At the PET-OMAD-S (machine-learned potential) level, M-type yttrium tantalate shows a bulk modulus of 159 GPa.
At the PBEsol level, AgAl4 (space group R-3m) (at the lattice parameters of CoAl4) (remark: without LO-TO splitting) shows a top optical phonon of 421 cm⁻¹.
At the r2SCAN level, Ti3CuB4 (space group Pmmm) shows a resistivity at 300 K of 24.9 μΩ cm.
At the MVS level, titania-II shows a calculated band gap of 3.14 eV. Experimentally, TiO2 (Pbcn) has a band gap of 3.18 eV (powder, nanostructure, valence-loss EELS and UV-VIS diffuse reflectance).
At the LDA level, Fe5Ga (space group Cmmm) (biaxial ε_∥ = -0.8%, (001) plane) shows a density of states within about 0.2 eV of the Fermi level of 0.943 states/eV per atom, a spin polarisation near the Fermi level of -14.59 % and a largest spin moment on one atom of 2.289 μB.
At the r2SCAN level, NbRh2Al3 (space group P4/mmm) shows a volume of 14.3 Å³ per atom.
At the PBEsol level, SrGa2S2Se2 (space group Cccm) shows a static permittivity of 10.3.
At the optB86b-vdW level, indium niobate (InNbO4) (space group I-4m2) shows a volume of 14.3 Å³ per atom. When InNbO4 (P2/c) is measured, the volume is 11.96 Å³/atom (diffraction).
At the r2SCAN level, BaZnNiGa (space group R3m) shows a resistivity at 300 K of 33.7 μΩ cm.
At the r2SCAN level, tetragonal Mn3Ge (space group I4/mmm) (remark: not the ground state; without LO-TO splitting) shows a top optical phonon of 310 cm⁻¹.
At the LDA (VWN) level, Mn2CoSn (space group F-43m) shows a calculated band gap of 0.00 eV.
According to PBEsol, LiCu2P2 (space group I4/mmm) has a calculated band gap of 0.00 eV.